{"compound": "Pb6SnSe7", "space_group": "I4/mmm", "system": "neutral Pb interstitial, 28-atom cell, from the pure elements", "method": "r2SCAN meta-GGA", "remark": "doubtful: it includes the strain energy of another functional's geometry", "formation energy [eV]": 2.32}
{"compound": "ordered TlCl0.5Br0.5", "space_group": "R-3m", "method": "HSE06 hybrid DFT", "theoretical band gap [eV]": 2.75}
{"compound": "LaSi (100) surface", "space_group": "Cmcm", "system": "t_film = 6.9 Å", "method": "r2SCAN meta-GGA", "theoretical band gap [eV]": 0.00, "experiment": "bulk LaSi (Pnma): band gap 0 eV (a metal, no gap)"}
{"compound": "SiO2", "system": "(0001) film, about 7 Å thick, with S for the outermost O", "method": "DFT (PBE)", "mean distance to the nearest neighbour [Å]": 1.687, "height between the outermost atoms [Å]": 8.172, "distance from a replaced site to the nearest atom of the rest of the film [Å]": 1.944}
{"compound": "Ca2FeO3Cl", "space_group": "P4/nmm", "system": "2D form, layer number N = 1", "method": "PBE+D3(BJ)", "density of states within about 0.2 eV of the Fermi level [states/eV per atom]": 0.375, "spin polarisation near the Fermi level [%]": -71.92, "largest spin moment on one atom [μB]": 3.421}
{"compound": "VNiSi", "space_group": "F-43m", "method": "DFT (PBEsol)", "lattice constant a [Å]": 5.431}
{"compound": "HfSn2SiO8", "space_group": "P-1", "method": "MACE-MPA-0 (machine-learned potential)", "formation energy [eV per atom]": -2.36}
{"compound": "GeHf2O6", "space_group": "C222", "method": "DFT (PBEsol)", "remark": "doubtful", "hole mass (harmonic mean over directions) [m_e]": 2.829}
{"compound": "L12 Pd3Au (111) surface", "space_group": "Pm-3m", "system": "t_film = 9.1 Å", "method": "DFT (PBEsol)", "remark": "doubtful", "density of states within about 0.2 eV of the Fermi level [states/eV per atom]": 1.520}
{"compound": "CoFe", "space_group": "Cmme", "system": "(010) surface, 6.0 Å film", "method": "MACE-MPA-0 (machine-learned potential)", "surface energy [J/m²]": 2.32}
{"compound": "Ba2CaF6", "space_group": "P-3m1", "method": "PET-MAD-S 1.6 (machine-learned potential)", "lowest optical phonon at the zone centre (negative if imaginary) [cm⁻¹]": 61.43}
{"compound": "TiAl2", "system": "(001)-oriented slab, thickness t ≈ 12 Å", "method": "DFT (PBEsol)", "work function [eV]": 4.34}
{"compound": "HfTiO4", "space_group": "P21", "system": "(001) surface, 10.1 Å film", "method": "DFT (PBE)", "ionization potential [eV]": 4.44}
{"compound": "ordered In0.5Al0.5GaO3", "space_group": "Cm", "system": "neutral gallium vacancy (site 2 of 2), 30-atom host supercell", "method": "r2SCAN meta-GGA", "net spin moment of the cell [μB]": 3, "largest spin moment on one atom [μB]": 0.623}
{"compound": "LiVOS", "space_group": "R3m", "method": "DFT (PBEsol)", "lattice constant a [Å]": 2.953, "lattice constant c [Å]": 17.48, "density [g/cm³]": 3.997, "mean distance to the nearest neighbour [Å]": 2.093, "shortest distance between two atoms [Å]": 1.999}
{"compound": "Ta3Ge2Si4", "space_group": "C2", "method": "MACE-MPA-0 (machine-learned potential)", "shear modulus (Hill average) [GPa]": 141.7, "Young's modulus (Hill average) [GPa]": 350.7, "Poisson's ratio (Hill average)": 0.238, "longitudinal speed of sound in a polycrystal [km/s]": 6.458, "transverse speed of sound in a polycrystal [km/s]": 3.789, "elastic Debye temperature [K]": 507.5}